Computed values

GFN1-xTB (tight binding) gives WZ GaAs (+3.6% strain applied along the [112̄0] axis) a cell volume per atom of 24.5 Å³/atom. Experimentally, unstrained GaAs (F-43m) has a volume of 22.59 Å³/atom (diffraction).
PBE predicts that TaSiCSn (No. 156) (remark: doubtful: it includes the strain energy of another functional's geometry) has an enthalpy of formation of 0.61 eV per atom.
PBE+U predicts that RbCrW2O8 (P-3m1) has a maximum local spin moment of 2.870 μ_B.
PBEsol predicts that SnGe₇ (tin germanide) (No. 156) has a cell volume per atom of 24.9 Å³/atom.
AM05 predicts that fluorite-type Al₂Cu (I4/mmm starting geometry) has an enthalpy of formation of -0.13 eV per atom. Experimentally, Al2Cu (θ, I4/mcm) has a formation enthalpy of -40.2 kJ/mol.
PBEsol gives WO3 (P-421m) an enthalpy of formation of -2.27 eV per atom. In the lab, WO3 (P21/c) shows a formation enthalpy of -842.9 kJ/mol, or -2.184 eV/atom.
r2SCAN gives cubic BaZrO₃ (+1.5% strain applied along the [001] axis) an average electron effective mass of 0.52 m_e.
r2SCAN predicts that Sc₇AlN₈ (scandium aluminum nitride) (No. 42) has a cell volume per atom of 13.0 Å³/atom.
PBE+D3(BJ) gives WVS2Te2 (P3m1) (+3% biaxial strain in the (0001) plane) a magnetic moment per atom of 0.12 Bohr magnetons per atom.
PBE+D3(BJ) gives InGaAl2N4 (P-42m) (+4.5% biaxial strain in the (100) plane) a calculated energy gap of 1.65 eV.
HSE06@PBE gives Sn₃N₄ (tin nitride) (No. 176) (20 GPa) a calculated energy gap of 2.02 eV. Experimentally, Sn3N4 (γ, spinel, Fd-3m) at ambient pressure has a band gap of 1.55 eV.
PET-OMAD-S+D3(BJ) (machine-learned potential) gives NaLiSe₂ (sodium lithium selenide) (No. 156) a cell volume per atom of 20.5 Å³/atom.
PET-OMAD-S (machine-learned potential) gives HfTaC₂ (hafnium tantalum carbide) (No. 123) a modulus of rigidity (Hill average) of 168.0 GPa, a polycrystalline Young's modulus (Hill) of 416.8 GPa, a second-order elastic constant C11 of 476.5 GPa, a second-order elastic constant C12 of 224.4 GPa, a second-order elastic constant C13 of 95.38 GPa and a second-order elastic constant C33 of 624.6 GPa. In the lab, HfTaC2 (alloy, Fm-3m) shows a Young's modulus of 523.8 GPa.
PBE gives Al₄N₃As (No. 25) (remark: doubtful: the k-mesh, or the interpolation on it, may be too coarse) a DOS within ~0.2 eV of E_F of 0.105 states/eV per atom.
LDA gives Pt₂Si (platinum silicide) (No. 189) (5 GPa) a DOS within ~0.2 eV of E_F of 0.212 states/eV per atom.
MACE-MPA-0 (machine-learned potential) predicts that PtPdSi2 (Pmc21) (+3.6% biaxial strain in the (010) plane) has a cell volume per atom of 15.5 Å³/atom.
r2SCAN gives a sheet of CdI2 an average electron effective mass of 0.48 m_e.
RPBE gives ScGaAlN₃ (scandium gallium aluminum nitride) (No. 44) a cell volume per atom of 10.2 Å³/atom.
r2SCAN gives Co2IrAg (Pmm2) a calculated energy gap of 0.00 eV.
PBE predicts that NaHgAsS₃ (No. 9) has a cell volume per atom of 24.9 Å³/atom.
SevenNet-l3i5 (machine-learned potential) predicts that Co4Cu3Al7 (P3m1) has a cell volume per atom of 13.3 Å³/atom.
MACE-MPA-0 (machine-learned potential) gives Hf₄Ti₃N₇ (hafnium titanium nitride) (No. 166) (+4.5% strain applied along the [0001] axis) a cell volume per atom of 11.0 Å³/atom.
LDA gives HfSnSiGeO₈ (No. 119) a hole effective mass (harmonic mean over directions) of 2.090 m_e.
optB88-vdW predicts that WNbC (tungsten niobium carbide) (No. 160) has a DOS within ~0.2 eV of E_F of 0.614 states/eV per atom and a ⟨v_F⟩ of 4.911 10⁵ m/s.